Simulation summary

When NbMoSe3S (P3m1) is calculated with r2SCAN+rVV10, the DOS at EF is 0.475 states/eV per atom.
We ran PBEsol on CuS (P42/mmc) (-1.6% uniaxial strain along [100]) and found that its computed bandgap is 0.00 eV.
We ran r2SCAN on Ta2Al3C4 (P63/mmc) and found that its D_calc is 8.134 g/cm^3, its average nearest-neighbor distance is 2.051 angstrom, its length of lattice vector a is 3.281 angstrom, its c-axis lattice parameter is 21.50 angstrom and its ⟨d⟩ from the Ta site to its 6 NNs is 2.323 angstrom.
When Mn2NCl (P3m1, no. 156) is calculated with PBEsol, the net magnetic moment μ is 0.69 μB per atom.
When Ti2SnMoS8 (C2/m, no. 12) is calculated with PET-MAD-S 1.6 (machine-learned potential), the lowest Γ-point phonon frequency excluding acoustic modes (imaginary reported as negative) is 63.14 cm^-1.
When GST-225 (Ge2Sb2Te5) (P1, no. 1) (P1 order with 44% unlike pairs) is calculated with PBE, the D_calc is 5.924 g/cm^3, the average nearest-neighbor distance is 2.873 angstrom, the length of lattice vector a is 7.483 angstrom, the lattice parameter b is 7.590 angstrom and the c-axis lattice parameter is 11.37 angstrom. In the lab, Ge2Sb2Te5 (trigonal, P-3m1) shows a density of 6.441 g/cm³ (X-ray density).
When AlB3P4 (P-43m, no. 215) (+4.5% uniaxial strain along [111], other dimensions held) is calculated with LDA, the hole effective mass (harmonic mean over directions) is 0.309 m₀ and the axial stress under uniaxial loading (tensile positive) is 12.27 GPa.
We ran PBE on Pb2GeSn (P3m1) and found that its near-Fermi-level density of states (DOS, window half-width ≈ 0.2 eV) is 0.395 states/eV per atom.
We ran HSE06@PBE on K3NbO8 (I-42m, no. 121) (on the lattice of Rb3NbO8) and found that its computed bandgap is 5.03 eV.
When a sheet of Hf3Se5Te (+1.6% uniaxial strain along a shortest lattice vector) is calculated with PBE, the computed bandgap is 0.46 eV.
We ran PBE on Mg3NiBi (P4_2/mnm, no. 136) and found that its net magnetic moment μ is 0.00 μB per atom.
We ran LAK on Nb2SeTe3 (P3m1, no. 156) and found that its near-Fermi-level density of states (DOS, window half-width ≈ 0.2 eV) is 0.947 states/eV per atom.
When Zr2TiSSe5 (Cm) (at 2 GPa) is calculated with PBE+D3(BJ), the volume is 21.6 Å^3/atom.
We ran LDA on Sb2Se3 (C2/m) and found that its volume is 25.6 Å^3/atom. In experiments on Sb2Se3 (Pnma), the volume is 27.09 Å³/atom (diffraction).
We ran r2SCAN on Hf5CN4 (R-3m, no. 166) (remark: doubtful: it includes the strain energy of another functional's geometry) and found that its E_form is -1.85 eV per atom.
We ran PET-OMat-S (machine-learned potential) on GaAl4P5 (R3m, no. 160) (+1% biaxial strain in the (0001) plane) and found that its elastic strain energy is 2.337 meV per atom and its average in-plane stress (tensile positive) is 1.766 GPa.